Compound, Symmetry, System, experiment, Method, Remark, Result
half-Heusler MgCuSn(110) surface, -, -, -, "learned potential, on a structure that it relaxed and DFT didn't", -, hydrogen adatom adsorption energy Ead predicted by an ML potential on its own relaxed structure -0.16 eV
Ir3Pt/Ir(111), -, -, -, RPBE with the computational hydrogen electrode, -, overpotential η of oxygen reduction 0.909 V
BaPd2Ga2, P2_1/c, -, -, DFT-r2SCAN, -, cell volume per atom 22.9 Å3/atom
InAlS3, I41/amd, -, -, DFT-r2SCAN, -, net magnetic moment μ 0.00 μB/atom
BaAuBi, P4/nmm, -, -, r²SCAN+rVV10, -, net magnetic moment μ 0.00 μB/atom
Cs2PbO2, P2_1/c, -, -, r²SCAN+rVV10, -, cell volume per atom 27.5 Å3/atom
NiAs-type TiSe, P63/mmc, -, volume = 17.06 Å³/atom (diffraction), DFT-PBE, -, cell volume per atom 17.2 Å3/atom
CF3NH2⋯NH(CH3)2 dimer, -, -, -, B3LYP-D3(BJ), -, Δr(X–H) of the donor 2.01 pm
Cu2Be, I4/mmm, -, -, DFT-PBEsol, -, ΔHf -0.08 eV/atom
Zr2Al6H, P4/mmm, -, -, DFT-r2SCAN, -, ρ_calc 4.13 g/cm3; cohesive energy (E_coh) 4.24 eV/atom; electronic density of states at the Fermi level N(EF) 0.458 per eV per atom
α-LiAlO2, R-3m, -, -, QSGW with the vertex, -, quasiparticle band gap from QSGW including vertex corrections 10.58 eV; minimum direct band gap from QSGW with vertex corrections 10.69 eV
Ba2Ru(111) surface, Fm-3m, -, -, DFT-PBE, -, work function φ 2.22 eV
"ZnTe, doped with 10^16.9 cm⁻³ As, grown at 700 °C with anion share 0.5", -, -, -, r²SCAN, "in holes, at the solubility limit", log10 of the maximum achievable doping in cm⁻³ 19.79
Ca2(PO4)I, Pbcm, "gap: G0W0, wavelength: 589, thickness: 500", -, "r²SCAN with independent particles and G0W0's gap, at 589 nm", -, index of refraction at λ = 589 nm (if hν is below the direct bandgap) 1.82; double refraction at 589 nm (if that is longer than the direct-gap wavelength) 0.035
rhombohedral cesium trichlorogermanate, -, -, -, an optimally tuned hybrid (PBE-based), -, short-range HFX fraction αSR (tuned) 42.3 %; mean-square spread of the Wannier orbital chosen for optimal tuning 1.66 Å²
Pb2NiF6, I4/mmm, -, -, r²SCAN+U, -, maximum local magnetic moment 1.72 Bohr magnetons; net magnetization 0.00 T; ferromagnetic stabilization energy relative to the lowest competing magnetic order -57 meV per magnetic atom